Computed values

crystal, symmetry, case, method, result, experiment
SnGeO₂, P4/nmm, (001)-plane biaxial strain: +0.75%, DFT-LDA, volume 15 A^3/atom, -
K₃SbS₃, R3c, -, PET-OMAD-S (machine-learned potential), bulk modulus B 16 GPa, -
Ga₂AlN₃, P3m1, -, PW91, theoretical min. direct gap 2.412 eV, "Ga2AlN3 (alloy, P63mc): band gap = 4.09 eV (film, photoluminescence peak)"
LuAl₃O₆, R3, -, PBEsol+D3(BJ), theoretical min. direct gap 5.021 eV, -